Simulation summary

[MS2] LaRhGe₃ (I4mm, tetragonal), +2% biaxial (001) strain at constant perpendicular cell length: average DOS within approximately ±0.2 eV of the Fermi level = 0.353 states/eV per atom
[MACE-MPA-0 (machine-learned potential)] fluorite-type CrO2 (Fm-3m): energy relative to the rutile phase = 279.4 meV atom⁻¹
[LDA] VW (Cmmm, orthorhombic): average DOS within approximately ±0.2 eV of the Fermi level = 0.805 states/eV per atom, ⟨v_F⟩ = 5.501 10⁵ m/s
[r²SCAN+D3(BJ)] SrAu5 (P6/mmm): V/N = 21.0 Å³ per atom; vs experiment: volume 21.10 Å³/atom (diffraction)
[MACE-MPA-0 (machine-learned potential)] Sr₂AsVO₆ (P4/mmm, tetragonal): elastic stiffness coefficient c44 = 91.90 GPa, ν_H = 0.271, polycrystalline longitudinal sound velocity = 6.724 km s⁻¹, aggregate shear-wave velocity V_S = 3.766 km s⁻¹, Debye temperature (elastic) = 542.4 K
[WC] HfCo₂ (Fd-3m, cubic) (remark: doubtful: it includes the strain energy of another functional's geometry): E_form = -0.41 eV per atom; vs experiment: formation enthalpy -118 kJ/mol (by direct synthesis calorimetry)
[PBEsol] trigonal Te, uniaxial strain ∥ [1-100]: +2.25%: elastic strain energy = 1.436 meV atom⁻¹, longitudinal stress in uniaxial tension (+) or compression (−) = 0.637 GPa
[HSE06] Pb₂HfRuO₆ (P4/mmm, tetragonal): maximum spin magnetic moment on a single atom = 1.175 μB
[PBEsol] Ta2NbSi6 (C222): a-axis lattice constant = 4.765 Å, lattice parameter b = 8.256 Å, c lattice constant = 6.560 Å, density ρ = 8.021 g/cm³, average nearest-neighbour interatomic distance = 2.566 Å, shortest center-to-vertex distance in the Nb coordination polyhedron = 2.595 Å
[PBEsol] Cd₂ZnS₃ (P3m1, trigonal): V/N = 22.9 Å³ per atom
[PET-OMat-S (machine-learned potential)] AlBAsSb (R3m), +1.5% biaxial strain in the (0001) plane (remark: doubtful: it relaxed to a cell whose proportions differ from the given one's by over 8%): elastic strain energy = 0.683 meV atom⁻¹, mean in-plane stress σ_∥ (positive = tensile) = 0.278 GPa
[BKS (force field)] low quartz (SiO₂): energy difference ΔE with respect to the P213 phase = -65.03 meV atom⁻¹
[PBE] rock-salt PbTe (Fm-3m) (remark: without LO-TO splitting): highest phonon wavenumber at q = 0 (without LO–TO splitting) = 30 cm-1; vs experiment: highest zone-centre phonon 31.69 cm⁻¹ (300 K, zone-centre TO phonon)
[PBE] MgCuSn (F-43m): average DOS within approximately ±0.2 eV of the Fermi level = 0.351 states/eV per atom, ⟨v_F⟩ = 9.774 10⁵ m/s, intraband plasma frequency ω_p (isotropic average) = 6.843 eV, ⟨ρλ⟩ (orientational average) = 11.08 10⁻¹⁶ Ω m²
[PBEsol] wurtzite ZnO (P63mc): V/N = 11.8 Å³ per atom; vs experiment: volume 11.80 Å³/atom (diffraction)
[PBE] ordered Ga₀.₂₅Al₀.₇₅P₀.₇₅As₀.₂₅ (Cm, monoclinic): hole effective mass (harmonic mean over directions) = 0.276 m_e
[r2SCAN] InI, two-dimensional crystal: hole effective mass (harmonic mean over directions) = 0.336 m_e, average in-plane Young's modulus of the sheet = 11.86 N/m
[PBE] AgPb₃ (Pm-3m, cubic), at the lattice parameters of AgSb₃ (remark: doubtful: the k-mesh, or the interpolation on it, may be too coarse): average DOS within approximately ±0.2 eV of the Fermi level = 0.481 states/eV per atom, ⟨v_F⟩ = 7.288 10⁵ m/s
[vdW-DF-cx] BeCaO₂ (I-42d, tetragonal) (remark: doubtful: it includes the strain energy of another functional's geometry): E_form = -3.00 eV per atom
[PBE] Hg3Se2Te (Imm2): density ρ = 7.509 g/cm³, average nearest-neighbour interatomic distance = 2.742 Å, a-axis lattice constant = 4.529 Å, c lattice constant = 6.382 Å, mean distance between the mercury site and the 4 closest atoms = 2.771 Å
[rSCAN] In₂B₂N₃P (Pmm2, orthorhombic): average DOS within approximately ±0.2 eV of the Fermi level = 0.386 states/eV per atom
[r²SCAN+rVV10] TiSnSe₄ (P2/m, monoclinic): electronic density of states at the Fermi level N(E_F) = 0.259 states/eV per atom
[HSEsol] Al4As3Sb (R3m): calculated E_g = 1.26 eV
[PBEsol] Al₃Ga₃WO₁₂ (R3, rhombohedral), at a pressure of 9 GPa: volume change = -3.725 %
[PET-MAD-S 1.6 (machine-learned potential)] AlB2-type YB₂ (P6/mmm, hexagonal), -2% biaxial strain parallel to (0001): V/N = 11.8 Å³ per atom; vs experiment: unstrained YB2 (P6/mmm): volume 11.98 Å³/atom (diffraction)
[LDA] Sr₃ZrTi₂O₉ (P-3m1, trigonal), uniaxial strain ∥ [0001]: +3%: electron band mass = 0.54 m_e
[MACE-MPA-0 (machine-learned potential)] Pb₂ZrSnO₆ (Cm, monoclinic): V/N = 14.8 Å³ per atom
[PBEsol] MgMoO₄ (I4₁/amd, tetragonal), at the lattice parameters of MgCrO₄ (remark: without LO-TO splitting): highest phonon wavenumber at q = 0 (without LO–TO splitting) = 1007 cm-1
[PBEsol] zinc-blende CdS, uniaxial strain ∥ [001]: +3%: V/N = 24.9 Å³ per atom; vs experiment: unstrained CdS (F-43m): volume 24.81 Å³/atom (diffraction)
[PET-OMat-S (machine-learned potential)] TiFe (Pm-3m, cubic), +2.4% biaxial strain parallel to (001): elastic strain energy = 17.31 meV atom⁻¹, mean in-plane stress σ_∥ (positive = tensile) = 8.738 GPa
[PBE+D3(BJ)] WNbS₃Se (P3m1, trigonal), at the lattice parameters of WVS₃Se: average nearest-neighbour interatomic distance = 2.439 Å, mean distance between the niobium site and the 6 closest atoms = 2.438 Å
[r2SCAN] α-Ti (P63/mmc), +0.5% uniaxial strain along [1-100]: min. optical phonon freq. at Γ (imag. as negative) = 149.1 cm-1